Calculated properties

Formula  Symmetry  System  Method  Volume [Å³ per atom]  measured
Ga5AlP6  No. 156  -  SevenNet-0+D3(BJ) (machine-learned potential)  20.2  -
alpha-Ti  P63/mmc  +0.5% biaxial strain in the (0001) plane  MEAM (force field)  17.5  unstrained Ti (P63/mmc): volume 17.66 Å³/atom (diffraction)